Simulation summary

tetragonal Sr4CaZn in P4/mmm, -2.4% biaxial strain in the (001) plane by PBEsol -> cell volume per atom 40.5 Å3/atom
hexagonal Lu3Sb2Te in P63/mmc by r²SCAN -> cell volume per atom 28.1 Å3/atom
BaRh3Zn2 in P6/mmm, -2.4% biaxial strain in the (0001) plane by HSE06 -> cell volume per atom 17.6 Å3/atom
monoclinic ordered Sr0.5Ca0.5P2 in C2 by vdW-DF3-opt1 -> cell volume per atom 21.5 Å3/atom
orthorhombic BaSr4Ca in Amm2 by optB88-vdW -> cell volume per atom 53.5 Å3/atom
hexagonal aluminium oxide in P63/mmc by r²SCAN -> cell volume per atom 9.0 Å3/atom [expt.: Al2O3 (R-3c): volume 8.47 Å³/atom (diffraction)]
orthorhombic Mn5In in Cmmm, -1% uniaxial strain along [010] by r²SCAN (remark: doubtful: it relaxed to a cell whose proportions differ from the given one's by over 8%) -> cell volume per atom 16.1 Å3/atom
tetragonal ordered W1.5Mo1.5Ni in P4mm by MS0 -> cell volume per atom 14.2 Å3/atom
PdO2F in C2221, -1.5% biaxial strain in the (010) plane by PET-OMAD-S (machine-learned potential) -> cell volume per atom 11.1 Å3/atom
β-cristobalite-type germanium oxide in I-42d by PET-MAD-S 1.6 (machine-learned potential) -> cell volume per atom 16.0 Å3/atom [expt.: GeO2 (P42/mnm): volume 9.26 Å³/atom (diffraction)]
monoclinic Ti2Pd2SiGe in P21/m, at 8 GPa by HSE06 -> cell volume per atom 14.3 Å3/atom
monoclinic CdSbI in P21/m by SevenNet-0+D3(BJ) (machine-learned potential) (remark: doubtful) -> cell volume per atom 37.9 Å3/atom
TaAsP in P2/c, +1.6% uniaxial strain along [010] by PBEsol -> cell volume per atom 16.8 Å3/atom
monoclinic Ca2Ag2MnNi7 in Pm by MACE-MPA-0 (machine-learned potential) -> cell volume per atom 14.7 Å3/atom
tetragonal TaVSi in P4/nmm by r²SCAN -> cell volume per atom 14.5 Å3/atom
Al7As4Sb3 in R3, +2.4% uniaxial strain along [0001] by HSE06 -> cell volume per atom 25.9 Å3/atom
hexagonal YPdHg in P-62m by PBEsol -> cell volume per atom 20.8 Å3/atom
Mo6Co7 mu phase, +1.6% uniaxial strain along [0001] by PBEsol -> cell volume per atom 12.4 Å3/atom [expt.: unstrained Mo6Co7 (R-3m): volume 12.90 Å³/atom (diffraction)]
tetragonal Sc3Ag2In in P4/mmm by PET-OMat-S (machine-learned potential) -> cell volume per atom 21.1 Å3/atom
trigonal ordered Sn1.5Si1.5Pb in P3m1, at 4 GPa by PBEsol -> cell volume per atom 28.0 Å3/atom
cubic scandium dodecaboride by MACE-MPA-0 (machine-learned potential) -> cell volume per atom 7.8 Å3/atom [expt.: volume 7.80 Å³/atom (diffraction)]
stannite-type CZGSe by PBEsol -> cell volume per atom 21.5 Å3/atom [expt.: volume 21.73 Å³/atom (diffraction)]
triclinic C16H4F6N2S2 in P-1 by rVV10 -> cell volume per atom 11.7 Å3/atom [expt.: volume 11.86 Å³/atom (93 K, diffraction)]
hexagonal TiW2 in P63/mmc by vdW-DF-C09 -> cell volume per atom 17.0 Å3/atom